Computed values

| Formula | Symmetry | Case | observed | Functional | Remark | Result |
|---|---|---|---|---|---|---|
| rhombohedral TlLuAsCl | R3m | - | - | PBEsol+D3(BJ) | doubtful: it includes the strain energy of another functional's geometry | formation energy from the elements -1.17 eV/atom |
| orthorhombic NiGe(100) slab | Pnma | 5.4 Å film | - | PBEsol | - | average DOS within approximately ±0.2 eV of the Fermi level 0.684 states/eV per atom |
| monoclinic Pt2SnSe6 | C2/m | sheet, 2 layers | - | PBE+D3(BJ) | - | E_vac − E_VBM 5.12 eV |
| WGe2 | I4/mmm | - | - | PBE | - | average DOS within approximately ±0.2 eV of the Fermi level 0.309 states/eV per atom; average electron speed at the Fermi level 4.637 10⁵ m/s |
| InGa3Te2Se2 | P3m1 | neutral In-on-Te antisite (next to 3 Ga), 32-atom cell, from the pure elements | - | PET-OMat-S+D3(BJ) (machine-learned potential) | - | E_f 2.03 eV |
| IrCu | P-6m2 | neutral Ir vacancy, 36-atom cell, Cu-rich | - | PBEsol | - | E_f 1.98 eV |
| monoclinic LuLa3O6(010) slab | Cm | 3.8 Å film | - | PBE | doubtful: it includes the strain energy of another functional's geometry | surface energy σ 0.76 J/m² |
| Mo2W2Se3STe4 | - | sheet | - | revPBE | doubtful | CBM depth below vacuum 4.15 eV |
| Mn2IrGe | F-43m | As substituting for Ge, 1 in 8 | - | r2SCAN | - | average DOS within approximately ±0.4 eV of the Fermi level 0.818 states/eV per atom; spin polarization ratio near the Fermi energy -37.66 %; total magnetic moment per cell 54.49 μB; maximum local spin moment 3.348 μB |
| rhombohedral AlCu2Ag2 | R3m | - | - | PBEsol | - | volume 14.4 Å^3/atom |
| Ag2GeS3 | Cm | neutral S vacancy (next to 1 Ge), 36-atom cell | Ag2GeS3 (Cmc21): optical gap 2.04 eV (extrapolated as for an indirect gap, at an unstated temperature, by diffuse reflectance, on a polycrystalline sample) | HSE06@PBE | - | computed maximum bandgap in the neighbourhood of the Fermi energy 2.003 eV; computed energy separation between the highest filled and lowest empty states 2.003 eV |
| marcasite FeS2(001) slab | Pnnm | 8.5 Å film | - | LDA | doubtful | computed energy gap 0.00 eV |
| trigonal ordered Cd0.5Zn0.5S(11-20) slab | P3m1 | 3.9 Å film | - | HSE06+D3(BJ) | - | CBM depth below vacuum 3.12 eV |
| rhombohedral In4NPAs2(11-20) slab | R3m | 8.1 Å film | - | r2SCAN | doubtful: it includes the strain energy of another functional's geometry | surface energy σ 0.42 J/m² |
| defect chalcopyrite CdGa2Te4 | I-4 | neutral Cd vacancy, 35-atom cell, from the pure elements | - | PBE | - | E_f 2.26 eV |
| monoclinic CuAuCs2O2(010) slab | C2/m | 11.6 Å film | - | PBEsol | - | E_vac − E_VBM 2.38 eV |